Calculated properties

monoclinic Mn2VPb2O8 (space group P2_1/m, #11); PBE+U; highest spin magnetic moment among all atomic sites: 4.530 μB
MnI2 (space group P-3m1), at 2 GPa; DFT (LDA) (remark: not the ground state); highest spin magnetic moment among all atomic sites: 4.354 μB [measured: MnI2 (hexagonal, P-3m1) at ambient pressure: ordered moment = 4.6 μB (for Mn, neutron diffraction)]
monoclinic FeNiO2 (space group C2/m, #12); PBE+U; highest spin magnetic moment among all atomic sites: 3.534 μB
Na6CoSi2O8 (space group P-1); DFT (r2SCAN); highest spin magnetic moment among all atomic sites: 2.620 μB
trigonal KMgNiO6I (space group P312, #149), ε_biax = +3.6% in the (0001) plane; DFT-PBEsol; highest spin magnetic moment among all atomic sites: 1.523 μB; energy relative to the unstrained structure: 27.60 meV atom⁻¹; mean biaxial stress (tension positive): 7.926 GPa
rhombohedral VAlS3 (space group R32, #155); PBEsol+U; highest spin magnetic moment among all atomic sites: 1.957 μB
rhombohedral AlFe3O6 (space group R3, #146); PBE+U; highest spin magnetic moment among all atomic sites: 4.214 μB
triclinic CuWO4 (space group P-1, #2), uniaxially strained by +0.5% along [010]; DFT-PBE; highest spin magnetic moment among all atomic sites: 0.610 μB; energy relative to the unstrained structure: 0.106 meV atom⁻¹; uniaxial tensile stress (negative in compression): 0.689 GPa [measured: unstrained CuWO4 (triclinic cuproscheelite, P-1): ordered moment = 0.67 μB (for Cu)]
tetragonal ZrVSe4 (space group P4/mmm, #123); PW91; highest spin magnetic moment among all atomic sites: 1.814 μB
monoclinic NbTi3O8 (space group C2/m, #12), ε_biax = -0.75% in the (001) plane; DFT-PBE; highest spin magnetic moment among all atomic sites: 0.120 μB; energy relative to the unstrained structure: 1.294 meV atom⁻¹; mean biaxial stress (tension positive): -2.200 GPa
CoAgCu6 (space group P4/mmm), -1% biaxial strain in the (001) plane; DFT-PBEsol; highest spin magnetic moment among all atomic sites: 1.332 μB
monoclinic HfZrMo2O8 (space group P2/m, #10); hybrid DFT (HSE06); highest spin magnetic moment among all atomic sites: 1.299 μB